DFT results

HSE06+D3(BJ) predicts that ZrS3 (P21/m) (+2.25% uniaxial strain along [100]) has a volume of 20.0 Å³/atom. vdW-DF3-opt2 gives rhombohedral CdZn₃Se₃Te (R3m, rhombohedral) a volume of 25.7 Å³/atom. DFT (PBEsol) gives trigonal AgHgBiF₆ (P3, trigonal) a volume of 13.5 Å³/atom. PET-OMAD-S (machine-learned potential) gives cubic ordered W₀.₅Mo₀.₅ (Fd3̄m, cubic) a volume of 15.5 Å³/atom. r2SCAN meta-GGA gives rhombohedral Ga₅Al₂As₄Sb₃ (R3m, rhombohedral) a volume of 25.4 Å³/atom. WC predicts that Zn2Ge (Fm-3m) has a volume of 17.6 Å³/atom. SevenNet-0 (machine-learned potential) gives rhombohedral GeSi₆C (R3m, rhombohedral) (at 5 GPa) a volume of 17.3 Å³/atom. r2SCAN meta-GGA gives V (Im-3m) (+1.5% uniaxial strain along [111]) a volume of 13.3 Å³/atom. Measurements on unstrained V (Im-3m) find a volume of 13.73 Å³/atom (diffraction). r²SCAN+rVV10 predicts that Ni2Cu3Al2 (C2/m) has a volume of 11.6 Å³/atom. DFT-LDA gives SrMg2InSn (I4mm) a volume of 26.4 Å³/atom. DFT-LDA predicts that rhombohedral Ga₃AlP₂Sb₂ (R3m, rhombohedral) (under uniaxial strain of +2.4% in the [112̄0] direction) has a volume of 24.0 Å³/atom. HSE06 hybrid DFT predicts that tetragonal Cd₂CuZnO₄ (P4̄2m, tetragonal) has a volume of 13.5 Å³/atom. r2SCAN meta-GGA predicts that trigonal Al₂Tl₂SSe₃ (P3m1, trigonal) has a volume of 23.1 Å³/atom. SevenNet-0 (machine-learned potential) gives hexagonal Ba₂HgAuAs₂ (P6̄m2, hexagonal) a volume of 29.9 Å³/atom. rMS-RPBEl gives rhombohedral cesium nitrate (R3m, rhombohedral) a volume of 25.0 Å³/atom. As measured, CsNO3 (P31) has a volume of 17.70 Å³/atom (diffraction). HISS gives monoclinic Ru₅Ge (P2/m, monoclinic) (under uniaxial strain of +2% in the [010] direction) a volume of 13.5 Å³/atom. r²SCAN0 predicts that trigonal CsMgBiBr₆ (P312, trigonal) has a volume of 40.3 Å³/atom. HSE06 hybrid DFT gives TiNi4 (I4/m) a volume of 11.3 Å³/atom. SevenNet-0 (machine-learned potential) gives orthorhombic Ti₃Ir₂NiGa₂Al (Amm2, orthorhombic) a volume of 14.8 Å³/atom. HSE06 hybrid DFT predicts that orthorhombic ordered Hf₀.₂₅Zr₀.₇₅Au₂ (Immm, orthorhombic) has a volume of 18.6 Å³/atom. r2SCAN meta-GGA gives RuCuAl2 (Fm-3m) a volume of 13.1 Å³/atom. r²SCAN+rVV10 predicts that tetragonal Na₂Rb₂SSe (P4mm, tetragonal) has a volume of 31.5 Å³/atom. BEEF-vdW predicts that tetragonal LaCoP (I4₁md, tetragonal) (biaxially strained by +1.6% in the (001) plane) has a volume of 19.4 Å³/atom. PET-OMat-S (machine-learned potential) predicts that rhombohedral LiMgSeI (R3m, rhombohedral) has a volume of 29.4 Å³/atom. MACE-MPA-0 (machine-learned potential) gives TaNb3Mn2 (Fmm2) a volume of 16.2 Å³/atom. DFT (PBEsol) predicts that cubic germanium monoxide (P2₁3, cubic) has a volume of 14.1 Å³/atom. MACE-MPA-0 (machine-learned potential) gives orthorhombic HfPd₅ (Cmmm, orthorhombic) a volume of 16.1 Å³/atom. MACE-MPA-0 (machine-learned potential) gives cubic LaNi₄In (F4̄3m, cubic) a volume of 15.6 Å³/atom. optB86b-vdW gives rhombohedral RbInC₂O₆ (R3̄, rhombohedral) a volume of 14.1 Å³/atom. r2SCAN meta-GGA gives HfRhPdSn (F-43m) a volume of 17.2 Å³/atom. HISS predicts that tetragonal ordered In₂.₅Ga₀.₅S₄ (I4̄, tetragonal) (at 4 GPa) has a volume of 21.2 Å³/atom. r²SCAN+rVV10 predicts that Pb3ZrTi2O9 (P4mm) (remark: doubtful: it relaxed to a cell whose proportions differ from the given one's by over 8%) has a volume of 13.2 Å³/atom.